formula, space group, system, theory, remark, result, experiment
MnCoPtNi intermetallic, Imma, -, DFT-PBEsol, doubtful, magnetic moment per atom 1.37 μ_B/atom, -
T′-La2PdO4, I4/mmm, -, DFT-r2SCAN, -, average volume per atom 14.8 A^3/atom, volume = 14.82 Å³/atom (diffraction)
niobium titanium vanadium sulfide NbTi2VS8, P2/m, -, DFT (LDA), doubtful: it includes the strain energy of another functional's geometry, E_form -1.31 eV/atom, -
Ga2NAs, P3m1, -2.4% biaxial strain in the (0001) plane, DFT-PBEsol, -, a-axis lattice constant 3.486 Å; cell parameter along the c axis 6.100 Å; density 5.909 g/cm^3; mean nearest-neighbour distance 2.075 Å; d_min(N–first shell) 1.948 Å; longest N–neighbour distance in the first coordination sphere 2.079 Å, -
AgIn intermetallic, P-6m2, +4.5% biaxial (0001) strain at constant perpendicular cell length, PET-OMat-S (machine-learned potential), -, strain energy 27.99 meV per atom; ⟨σ∥⟩ (tension positive) 3.334 GPa, -
Ga4N2PAs, P3m1, uniaxial [0001] strain of +2.25%, DFT-r2SCAN, -, mean density of states in a window of roughly ±0.2 eV centred on EF 0.075 states/eV per atom, -
Sn2GeCdO4, -, sheet, DFT-PBEsol, doubtful, unit-cell edge length b 6.923 Å, -
cobalt nickel silicide CoNiSi4, R-3m, uniaxial [1-100] strain of +0.5%, GFN1-xTB (tight binding), -, strain energy -0.194 meV per atom; stress along the uniaxial loading direction (positive for tension) -0.060 GPa, -
ordered SnS0.5Se0.5, R-3m, -, DFT-PBE, -, average volume per atom 26.3 A^3/atom, -
Ti2N2O, Cmc2_1, uniaxial [100] strain of -1%, DFT-PBEsol, -, "computed direct gap Eg,dir 2.166 eV", -
rock-salt BaSe, Fm-3m, -, DFT-r2SCAN, -, shear modulus (VRH average) 22.97 GPa; Young's modulus (Voigt–Reuss–Hill average) 57.46 GPa; second-order elastic constant C11 87.99 GPa; second-order elastic constant C12 13.56 GPa; second-order elastic constant C44 16.46 GPa, -
Sn4CdSTe4, R3m, -, DFT-PBE, -, average volume per atom 30.3 A^3/atom, -
hexagonal WO3, P6/mmm, uniaxial [11-20] strain of -0.5%, HSE06@PBE, -, "computed direct gap Eg,dir 2.913 eV", "unstrained WO3 (P21/c): smallest direct gap = 3.5 eV (direct optical gap, photoelectrochemical)"
β-MoGe2, I4/mmm, -1% (001) biaxial strain, DFT-PBEsol, -, wavenumber of the lowest-lying optical phonon at the Brillouin zone centre (negative if imaginary) 200.8 1/cm, -
Al2ScLuO6, P3m1, -, HSEsol, -, "computed direct gap Eg,dir 4.419 eV", -
Hf2ZrVTe8, P-3m1, -, DFT-HSE06, -, magnetic moment per atom 0.10 μ_B/atom, -
tin tungsten oxide SnWO5, Pm, +1.5% (010) biaxial strain, PET-OMat-S (machine-learned potential), -, average volume per atom 14.6 A^3/atom, -
KAg2PS4, I-42m, +1% (100) biaxial strain, DFT-PBE, -, hole conductivity effective mass (directional harmonic mean) 0.726 m0, -
ordered Ga0.5Al0.5As, P3m1, "P3m1 configuration, 17% heteroatomic pairs", DFT-PBE, -, average volume per atom 23.7 A^3/atom, -
Al2TaNbO8, Cm, +1.2% biaxial strain in the (001) plane, DFT-PBEsol, -, average volume per atom 12.0 A^3/atom, -
lithium nickel phosphide LiNiP, P4/nmm, cell parameters taken from LiBeP, rSCAN, -, computed bandgap energy 0.00 eV, -
lithium hafnium tungsten selenide Li2HfWSe6, R3, -, mBJ, -, hole conductivity effective mass (directional harmonic mean) 1.258 m0, -
ordered Hf0.25Zr0.75N, P-6m2, -, DFT-PBEsol, "doubtful: the k-mesh, or the interpolation on it, may be too coarse", mean density of states in a window of roughly ±0.2 eV centred on EF 0.281 states/eV per atom, -
L12 Ni3Fe, -, -, DFT (LDA), -, magnetic moment per atom 1.15 μ_B/atom, "saturation moment per atom = 1.2 μB (Cu3Au type, ordered, approximate)"